Calculated properties

Hf2Zr2O (P4/mmm) by r²SCAN -> modulus of rigidity (G) 78 GPa, Young's modulus 196 GPa
Y3GeO7 (C2221) by r²SCAN -> modulus of rigidity (G) 85 GPa, Young's modulus 218 GPa
two-layer pseudowollastonite (CaSiO3) by r²SCAN+rVV10 -> modulus of rigidity (G) 53 GPa, Young's modulus 133 GPa
KPt4Ge2 (P42/mnm) by r²SCAN -> modulus of rigidity (G) 54 GPa, Young's modulus 145 GPa
AuBe5-type ZrNi5 (F-43m) by r²SCAN -> modulus of rigidity (G) 98 GPa, Young's modulus 251 GPa [observed: ZrNi5 (F-43m): Young's modulus = 250.2 GPa (polycrystal, film, nanoindentation)]
FeNi15Zn4 (P4/mmm) by r²SCAN -> modulus of rigidity (G) 82 GPa, Young's modulus 217 GPa
SrLa2Se4 (I-42d) by r²SCAN -> modulus of rigidity (G) 31 GPa, Young's modulus 80 GPa
BiInSe (Pnma) by r²SCAN+rVV10 -> modulus of rigidity (G) 17 GPa, Young's modulus 42 GPa
Sc3Sb2Te (Immm) by r²SCAN+rVV10 -> modulus of rigidity (G) 44 GPa, Young's modulus 109 GPa
Mg3Ag (P63/mmc) by r²SCAN -> modulus of rigidity (G) 28 GPa, Young's modulus 71 GPa
U2RuC2 (I4/mmm) by r²SCAN -> modulus of rigidity (G) 51 GPa, Young's modulus 140 GPa
In2SbSe (P4/mmm) by r²SCAN+rVV10 -> modulus of rigidity (G) 33 GPa, Young's modulus 84 GPa
Bi2MgMnO6 (P21/c) by r²SCAN -> modulus of rigidity (G) 71 GPa, Young's modulus 179 GPa
Mg5VO6 (C2/m) by r²SCAN+U -> modulus of rigidity (G) 129 GPa, Young's modulus 309 GPa
Ga2SiO5 (P-1) by r²SCAN -> modulus of rigidity (G) 98 GPa, Young's modulus 246 GPa
MoSi2-type FeAl2 by r²SCAN -> modulus of rigidity (G) 120 GPa, Young's modulus 274 GPa
In2V2O7 (C2/m) by r²SCAN+U+rVV10 -> modulus of rigidity (G) 48 GPa, Young's modulus 130 GPa
Y9Al5S21 (R3) by r²SCAN -> modulus of rigidity (G) 38 GPa, Young's modulus 95 GPa
Ta6Mo5Pt (Immm) by r²SCAN -> modulus of rigidity (G) 107 GPa, Young's modulus 280 GPa
ruthenarsenite (RuAs) by r²SCAN -> modulus of rigidity (G) 86 GPa, Young's modulus 223 GPa
BiAs (R3m) by r²SCAN+rVV10 -> modulus of rigidity (G) 26 GPa, Young's modulus 66 GPa
La2Mn2Co15 (R-3m) by r²SCAN -> modulus of rigidity (G) 46 GPa, Young's modulus 123 GPa
Ba2Rh2Sn (C2/c) by r²SCAN+rVV10 -> modulus of rigidity (G) 20 GPa, Young's modulus 55 GPa
Ag2MgSiSe4 (I-4) by r²SCAN -> modulus of rigidity (G) 14 GPa, Young's modulus 39 GPa
In5Te6 (R-3m) by r²SCAN+rVV10 -> modulus of rigidity (G) 15 GPa, Young's modulus 40 GPa
Tb2Co3Ge5 (Ibam) by r²SCAN -> modulus of rigidity (G) 37 GPa, Young's modulus 101 GPa
Ba3Rh3Tl (Cmcm) by r²SCAN -> modulus of rigidity (G) 17 GPa, Young's modulus 46 GPa
TlCuTiS3 (Cmcm) by r²SCAN+rVV10 -> modulus of rigidity (G) 32 GPa, Young's modulus 80 GPa
Al2(C8H22N2)(PO4)2F2 (P-1) by r²SCAN+D4 -> modulus of rigidity (G) 9 GPa, Young's modulus 22 GPa
FeGa2Se4 (P-42m) by r²SCAN -> modulus of rigidity (G) 26 GPa, Young's modulus 67 GPa
Ca3Ga3Al (C2/m) by r²SCAN -> modulus of rigidity (G) 31 GPa, Young's modulus 76 GPa
Sr2Si5N8 (Pmn21) by r²SCAN -> modulus of rigidity (G) 97 GPa, Young's modulus 245 GPa